Calculated properties

[PET-OMat-S (machine-learned potential)] B2 ruthenium aluminide: formation energy per atom = -0.6 eV/atom [expt.: formation enthalpy = -109 kJ/mol (calorimetry)]